Computed values

r²SCAN+rVV10 run on Hf3Mo2Se9Te [P3m1], at 2 GPa finished: lattice constant a = 3.594 Å, lattice constant c = 30.26 Å, density = 7.681 g/cm³, mean distance to the nearest neighbour = 2.618 Å, shortest distance from Te to its first shell of neighbours = 2.755 Å, longest distance from Te to its first shell of neighbours = 2.755 Å
DFT (r2SCAN) run on W3Ti2Si2C7 [R3m], +2% uniaxial strain along [0001] finished: lattice constant a = 3.178 Å, lattice constant c = 59.16 Å, density = 7.580 g/cm³, mean distance to the nearest neighbour = 1.974 Å, shortest distance from Ti to its first shell of neighbours = 1.985 Å, longest distance from Ti to its first shell of neighbours = 2.185 Å
DFT (PBEsol) run on Ni2CoCuIn2 [P3m1], (0001)-plane biaxial strain: -3% finished: lattice constant a = 4.096 Å, lattice constant c = 5.334 Å, density = 10.06 g/cm³, mean distance to the nearest neighbour = 2.516 Å, shortest distance from Cu to its first shell of neighbours = 2.509 Å, longest distance from Cu to its first shell of neighbours = 2.908 Å
DFT (r2SCAN) run on BaFe4O7 [P6_3/m] (remark: not the ground state) finished: lattice constant a = 5.196 Å, lattice constant c = 13.83 Å, density = 4.854 g/cm³, mean distance to the nearest neighbour = 1.983 Å [experiment: a = 5.16, c = 13.811 Å (diffraction)]
DFT (r2SCAN) run on NiWO4 [P2/c] finished: lattice constant a = 4.586 Å, lattice constant b = 5.663 Å, lattice constant c = 4.920 Å, density = 7.967 g/cm³, mean distance to the nearest neighbour = 1.883 Å, β of the conventional cell = 90.06 ° [experiment: a = 4.6, b = 5.666, c = 4.912 Å (powder X-ray diffraction, on the paper's own axes)]
DFT (r2SCAN) run on Ba3ZrTi2O9 [Amm2] finished: lattice constant a = 4.089 Å, lattice constant b = 5.741 Å, lattice constant c = 17.22 Å, density = 6.103 g/cm³, mean distance to the nearest neighbour = 2.156 Å, shortest distance from Zr to its first shell of neighbours = 2.045 Å
DFT (r2SCAN) run on In5GaN3As3 [P3m1], at 5 GPa finished: lattice constant a = 3.495 Å, lattice constant c = 18.48 Å, density = 7.735 g/cm³, mean distance to the nearest neighbour = 2.474 Å, shortest distance from N to its first shell of neighbours = 2.352 Å, longest distance from N to its first shell of neighbours = 2.409 Å
hybrid DFT (HSE06) run on ZnTe [R3m] finished: lattice constant a = 4.339 Å, lattice constant c = 32.04 Å, density = 5.521 g/cm³, mean distance to the nearest neighbour = 2.660 Å [experiment: ZnTe (F-43m): density = 5.72 g/cm³]